Simulation summary

Calculations on a neutral selenium vacancy in a sheet of Sn2S3Se (36-site supercell) with DFT (PBE) yield an E_vac − E_CBM of 5.10 eV.
With PBE+D2, we obtain for a (100)-oriented surface of FeB-type TiSi (film 12.9 angstroms in thickness) a DOS within ~0.2 eV of E_F of 0.532 states/eV per atom.
With DFT (PBEsol), we obtain for a neutral Al-on-In antisite in Ga2AlInO6 (R3) (40-atom cell) an avg. 1NN radial relaxation around the defect (+ outward, − inward) of -0.170 Å and a greatest distance moved by any host atom of 0.241 Å.
Calculations on a (110)-oriented surface of zinc-blende SnC (5.3 Å thick hydrogen-passivated film) with PBE0@PBE yield an E_vac − E_VBM of 5.51 eV.
Calculations on macedonite (TiPbO3) with DFT (PBEsol) yield a cell parameter a of 3.875 Å, a volumetric mass density of 7.998 g/cc, a mean distance to the closest neighbouring atom of 1.999 Å and an average distance between Ti and its 5 nearest neighbours of 1.929 Å. Experiment gives TiPbO3 (P4mm) a = 3.904, c = 4.152 Å (tetragonal perovskite, 300 K) and a density of 7.82 g/cm³ (macedonite, tetragonal, natural mineral).
Calculations on In8AuCuMn2 (P422, tetragonal) with MS2 (remark: not the ground state; doubtful: it includes the strain energy of another functional's geometry) yield an E_form of -0.02 eV/atom.
Calculations on a (010)-oriented surface of Al2In2PAs3 (Cm, monoclinic) (film 10.2 angstroms in thickness) with PET-MAD-S 1.6 (machine-learned potential) yield a specific surface energy of 0.66 J/m².
Calculations on AlLaGe (I41md, tetragonal) with revPBE (remark: doubtful: it includes the strain energy of another functional's geometry) yield an E_form of -0.70 eV/atom.